[PBE] CeScS2 in Fd-3m: calculated density = 5.08 g/cc, energy relative to competing phases = 17 meV atom⁻¹, cohesion energy = 5.61 eV/atom, D(EF) = 1.66 per eV per atom
[r2SCAN] ordered Cs0.75Li0.25Sn in P2_1: atomic volume = 47 A^3/atom
[r²SCAN+rVV10] orthorhombic BaCl2 in Pnma: calculated density = 3.99 g/cc, cohesion energy = 4.65 eV/atom; vs lab value: density 3.856 g/cm³ (α), cohesive energy 4.42 eV per atom (heats of formation)
[r²SCAN+D3] Mg(OH)2 in Pmn2_1: net spin moment = 0.0 μB/atom
[r2SCAN] Pt8B in Fm-3m: heat of formation = 0.0 eV/atom
[r2SCAN] Th2Mn12P7 in P-6: theoretical band gap = 0.0 eV
[r²SCAN+rVV10 with independent particles and HSE06's gap] Cs2LiAlSb2 in Ibam, gap: HSE06, wavelength: 589, thickness: 500: IPA optical dielectric constant = 7.45
[PBE] Y2Zn2Ge2Te in R-3m: atomic volume = 23 A^3/atom
[r²SCAN+rVV10] ordered Cs0.8K0.2Br in I-4m2: net spin moment = 0.0 μB/atom
[r²SCAN+U] Ca2FeSbO6 in P21/c: calculated density = 5.03 g/cc, energy relative to competing phases = -19 meV atom⁻¹
[PBE] Li10Be2O7 in P-1: heat of formation = -2.0 eV/atom
[PBE force theorem, Monte Carlo] CoF3 in C2/c, transition: Néel: antiferromagnetic ordering temperature T_N (force theorem) = 219 K; vs lab value: CoF3 (rhombohedral): Néel temperature 460 K (G-type)
[PBE] RbUTeSe in R-3m: net spin moment = 0.8 μB/atom
[r2SCAN] RbCrTi4O10 in Cm: net spin moment = 0.2 μB/atom
[r2SCAN] CaY3H6 in R-3m: net spin moment = 0.0 μB/atom
[r2SCAN] MnNi3Be2 in Cmmm: atomic volume = 10 A^3/atom
[r²SCAN+rVV10] PbSbO2I in I4mm: net spin moment = 0.0 μB/atom
[an optimally tuned hybrid (PBE-based, with a spin-orbit correction)] ordered AgTe2I0.5Br0.5 in C2: theoretical lowest direct band gap minus fundamental band gap from the optimally tuned hybrid = 0.11 eV
[rev-vdW-DF2] InOH in Pmn2_1: calculated density = 4.89 g/cc, energy relative to competing phases = 123 meV atom⁻¹
[r²SCAN+rVV10] AgGaSnSe4 in I-4: calculated density = 5.48 g/cc, cohesion energy = 3.40 eV/atom; vs lab value: AgGaSnSe4 (tetragonal): density 5.419 g/cm³ (calculated from X-ray cell)
[r²SCAN+U] NiAuF4 in P-1: maximum atomic magnetic moment μ_max = 1.70 Bohr magnetons, spontaneous magnetization = 0.15 T, energy of the lowest non-ferromagnetic order relative to the ferromagnetic state = 1 meV per magnetic atom
[HSE06] RbYS2 in R-3m: theoretical minimum direct band gap = 4.02 eV
[r2SCAN] LuThPt2 in P-1: heat of formation = -1.4 eV/atom
[LDA against the same mixture] Ti2B2C in R-3m, compare: mixture: formation energy with respect to competing phases (LDA) = 0.0 meV atom⁻¹
[PBE] Sn in P6122: heat of formation = 0.0 eV/atom; vs lab value: Sn (grey tin, Fd-3m): formation enthalpy -2.09 kJ/mol (298 K, relative to white tin)
[G0W0 from r²SCAN] ordered InTe0.5S0.5 in R3m, start: r²SCAN: smallest vertical quasi-particle gap at the G₀W₀ level with an r²SCAN reference = 1.08 eV, energy of the minimum direct gap above Eg in r²SCAN-based G₀W₀ = 0.00 eV
[PBEsol] NdCu2Ge2 in I4/mmm: electrical resistivity at 300 K = 12 uOhm cm
[r2SCAN] Ba4MgO5 in P4/nmm: net spin moment = 0.0 μB/atom
[PBE] TbCrO3 in Pnma (remark: 4f levels left out): theoretical band gap = 1.5 eV; vs lab value: optical gap 3.27 eV (from a Tauc plot for a direct gap, at an unstated temperature, by diffuse reflectance, on a powder)
[r²SCAN+rVV10] Li2TcI6 in R-3: atomic volume = 32 A^3/atom
[HSE06] dolomite-type BaTi(BO3)2: theoretical band gap = 4.3 eV
[r2SCAN] Rb2MoO4 in C2/m: heat of formation = -2.3 eV/atom; vs lab value: formation enthalpy -1493.7 kJ/mol